Computed values

1. ZnCd3S4 (P-43m, No. 215): DFT-PBEsol average lattice thermal conductivity at 300 K 11.27 W/m-K, Tr(κL)/3 at 300 K with zero isotopic mass variance 11.91 W/m-K
2. gallium tantalate (Cmmm, No. 65), +1% axial strain in the [100] direction: PET-MAD-S 1.6 (machine-learned potential) average lattice thermal conductivity at 300 K 14.14 W/m-K, Tr(κL)/3 at 300 K with zero isotopic mass variance 14.18 W/m-K
3. Al4PSb3 (P-4m2, No. 115): PET-OMat-S+D3(BJ) (machine-learned potential) average lattice thermal conductivity at 300 K 20.90 W/m-K, in-plane (⊥ c) lattice thermal conductivity at 300 K 22.94 W/m-K, κL along the c axis at 300 K 16.81 W/m-K, Tr(κL)/3 at 300 K with zero isotopic mass variance 21.16 W/m-K
4. Hg3CdS4 (P-43m, No. 215): DFT-PBEsol (remark: doubtful) average lattice thermal conductivity at 300 K 1.215 W/m-K, Tr(κL)/3 at 300 K with zero isotopic mass variance 1.222 W/m-K
5. aluminum tantalate (C2/m, No. 12): PET-OMAD-S (machine-learned potential) average lattice thermal conductivity at 300 K 15.40 W/m-K, Tr(κL)/3 at 300 K with zero isotopic mass variance 15.40 W/m-K; vs measured: thermal conductivity 3.9 W/(m K) (polycrystal, 94.5% dense, 298 K, laser flash with DSC heat capacity)
6. AlN (F-43m): DFT-PBEsol average lattice thermal conductivity at 300 K 288.8 W/m-K, Tr(κL)/3 at 300 K with zero isotopic mass variance 289.3 W/m-K; vs measured: AlN (P63mc): thermal conductivity 285 W/(m K) (300 K)
7. Al4SbAs3 (P-43m): PET-OMat-S+D3(BJ) (machine-learned potential) average lattice thermal conductivity at 300 K 39.91 W/m-K, Tr(κL)/3 at 300 K with zero isotopic mass variance 40.37 W/m-K
8. Mg6ZnO7 (I4/mmm, No. 139), biaxial ε∥ = +2.4%, (110) plane: DFT (r2SCAN) average lattice thermal conductivity at 300 K 16.25 W/m-K, in-plane (⊥ c) lattice thermal conductivity at 300 K 19.49 W/m-K, Tr(κL)/3 at 300 K with zero isotopic mass variance 16.86 W/m-K